DFT results

DFT (PBEsol) run on monoclinic Ti3CN2 (C2/m, no. 12), (100) facet, thickness t = 4.5 Å finished: E_surf = 3.7 J/m²
DFT (PBE) run on ZrTaIr2Si2 (Pmn21), (100) surface, 3.9 Å film finished: N(E) within ~0.2 eV of EF = 0.705 states/eV per atom
r2SCAN meta-GGA run on costibite CoSbS (Pmn2_1, no. 31), (100) facet, thickness t = 8.9 Å finished: E_vac − EF = 4.9 eV
DFT-LDA run on GeSb2Se4 (R3m), sheet, 1 layer (remark: doubtful) finished: ionization energy = 5.0 eV
PET-MAD-S 1.6 (machine-learned potential) run on rhombohedral Pb2PF (R-3m, no. 166) finished: volume = 23 A^3/atom
PET-OMAD-S+D3(BJ) (machine-learned potential) run on perovskite BaSnO3 finished: compression modulus = 158 GPa; vs experimental value: bulk modulus 145.8 GPa (polycrystal, 95% dense, ultrasonic pulse-echo)
revPBE run on tetragonal BeZnSnGeP4 (I-4, no. 82), (100) facet, thickness t = 8.1 Å finished: computed energy gap = 0.8 eV
HSE06@PBE run on trigonal ZnSiN2 (P3m1, no. 156), (11-20) facet, thickness t = 4.6 Å finished: computed Eg (direct) = 2.491 eV
DFT-LDA run on In2SeS (R3m), sheet, 2 layers (remark: doubtful) finished: ionization energy = 6.0 eV
DFT (PBEsol) run on w-BN (P63mc) finished: computed Eg (direct) = 8.200 eV; vs experimental value: BN (hexagonal layered, P63/mmc): smallest direct gap 6.36 eV (film, 300 K, photocurrent excitation spectroscopy)
DFT (PBEsol) run on cubic SrF2 (Fm-3m), neutral F vacancy, 24-atom cell finished: mean outward relaxation of the nearest neighbours around the defect = 0.021 Å, maximum displacement of a host atom from its unrelaxed position = 0.021 Å
DFT (PBE) run on tetragonal Sc2InN3 (I4/mmm, no. 139), neutral In_Sc center, 30-atom simulation cell finished: mean outward relaxation of the nearest neighbours around the defect = 0.058 Å, maximum displacement of a host atom from its unrelaxed position = 0.084 Å
DFT (PBEsol) run on cubic WS3 (Pm-3m, no. 221), Mo_W center, site fraction 1/8 finished: substitution energy = 0.1 eV
DFT (PBE) run on hexagonal WMoN2 (P6_3/mmc, no. 194) (remark: doubtful: it includes the strain energy of another functional's geometry) finished: formation enthalpy = -0.4 eV atom⁻¹
DFT (PBEsol) run on rock-salt HfN, (001) facet, thickness t = 4.5 Å finished: mean nearest-neighbor separation = 2.221 Å, distance between the top and bottom atomic planes of the slab = 2.345 Å, separation of the closest pair of atoms = 2.221 Å
MACE-MPA-0 (machine-learned potential) run on SnGeSeTe (R3m) finished: elastic stiffness c44 = 15.93 GPa, VRH Poisson's ratio = 0.294, longitudinal wave speed cL in a polycrystal = 2.838 km/s, shear sound speed (polycrystalline) = 1.534 km/s, Debye temperature ΘD from the average sound velocity = 166.6 K
DFT (PBEsol) run on epsilon-TaN (P-62m, no. 189) finished: volume = 11 A^3/atom; vs experimental value: volume 11.34 Å³/atom (diffraction)
DFT-LDA run on trigonal MoSeTe (P-3m1, no. 164), 2D form, 1 layer thick (remark: doubtful) finished: ionization energy = 5.7 eV
GLLB-SC run on ZnGeBr6 (R3) finished: hole conductivity effective mass (directional harmonic mean) = 1.177 m_0
r²SCAN+rVV10 run on triclinic Sb4Se3Te3 (P-1, no. 2) (remark: doubtful: it includes the strain energy of another functional's geometry) finished: formation enthalpy = -0.2 eV atom⁻¹
DFT (PBEsol) run on spinel CdCr2S4, Co_Cr center, dopant: Co, 25% finished: net spin magnetization integrated over the cell = 9 μ_B, largest atomic spin magnetic moment = 2.626 μ_B
PET-MAD-S 1.6 (machine-learned potential) run on orthorhombic AlGa2P2As (Imm2, no. 44) finished: compression modulus = 74 GPa
DFT (PBE) run on Hf3ZrO4S2Te2 (P1) (remark: doubtful: it includes the strain energy of another functional's geometry) finished: formation enthalpy = -2.2 eV atom⁻¹
PET-OMAD-S (machine-learned potential) run on ST12 Ge, Sb_Ge center (site 1 of 2), site fraction 1/24 finished: substitution energy = 0.3 eV